Simulation summary

| formula | symmetry | functional | remark | formation energy [eV atom⁻¹] | experimental value |
|---|---|---|---|---|---|
| LiF (lithium fluoride) | #225 | r2SCAN | - | -3.17 | formation enthalpy = -3.197 eV/atom (298 K, NIST-JANAF thermochemical tables) |
| InAl2AsBi2 | #8 | r2SCAN | - | -0.16 | - |
| wurtzite InAs | P63mc | LDA | - | -0.20 | InAs (F-43m): formation enthalpy = -58.6 kJ/mol (298 K) |
| Hg2ZnCdTe4 | #121 | r2SCAN | - | -0.37 | - |
| RhAl3 | #221 | rSCAN | doubtful: it includes the strain energy of another functional's geometry | -0.53 | - |
| ZrSnSe4 | #10 | PBE+D3(BJ) | - | -0.79 | - |
| Sc2VN3 | #164 | r2SCAN+D3(BJ) | - | -1.92 | - |
| KNaZn2F6 | #225 | SCAN | - | -2.73 | - |
| MnFeNi | #156 | PBE | doubtful: it includes the strain energy of another functional's geometry | 0.09 | - |
| orthorhombic β-lithium metaaluminate | - | r2SCAN | - | -3.03 | LiAlO2 (P41212): formation enthalpy = -1190 kJ/mol, or -3.08 eV/atom (298 K, Kubaschewski's thermochemical tables) |
| Cd2ZnSeTe2 | #156 | PBEsol | - | -0.43 | - |
| ordered Sc0.8In0.2N | #139 | PET-OMat-S (machine-learned potential) | - | -1.50 | - |